DFT results

mBEEF predicts that Ca2Zr3O8 (C2/m) (remark: doubtful: it includes the strain energy of another functional's geometry) has an E_form of -3.63 eV atom⁻¹.
MACE-MPA-0 (machine-learned potential) predicts that CoMn (Pnma) has a volume of 10.6 Å³ per atom.
HSE gives CaAsO₃ (R3̄) a conduction-band effective mass of 0.39 m_0.
HSE06+D3(BJ) gives NaCl-type mercury monoxide (remark: doubtful: it includes the strain energy of another functional's geometry) a relative energy vs. the Pnma polymorph of 138.5 meV/atom.
r²SCAN gives tetragonal dimolybdenum boride (I4/mcm) (under uniaxial strain of +0.5% in the [001] direction) a DOS within ~0.2 eV of EF of 0.640 states/eV per atom, an elastic strain energy of 0.352 meV/atom and a uniaxial stress (+ tensile, − compressive) of 1.788 GPa.
rVV10 gives HfZrVS6 (Cm) (spins alternating (110) planes) a magnetization M of 0.00 Bohr magnetons per atom.
r²SCAN gives CuPt₅P (P4/mmm) ((001) biaxial strain, ε = -0.75%) a DOS within ~0.2 eV of EF of 0.692 states/eV per atom, an elastic strain energy of 1.747 meV/atom and an average in-plane stress (tensile positive) of -2.698 GPa.
GGA-PBEsol gives GaFeSi (C2/m) a volume of 13.7 Å³ per atom.
GGA-PBEsol gives SnZnCu₂S₃Se (Cc) a DOS within ~0.4 eV of EF of 0.304 states/eV per atom.
HSE06+D3 gives C₂HgN₂ (I4̄2d) (strained +1.5% in shear between [110] and [001]) a conduction-band effective mass of 1.35 m_0.
r²SCAN gives In₂Ir₃Sr (P6/mmm) an E_form of -0.25 eV atom⁻¹.
GGA-PBEsol gives magnesium boronitride (P4/mmm) ((100) biaxial strain, ε = +1.5%) a volume of 10.9 Å³ per atom. Experiment gives unstrained Mg3BN3 (P63/mmc) a volume of 12.46 Å³/atom (diffraction).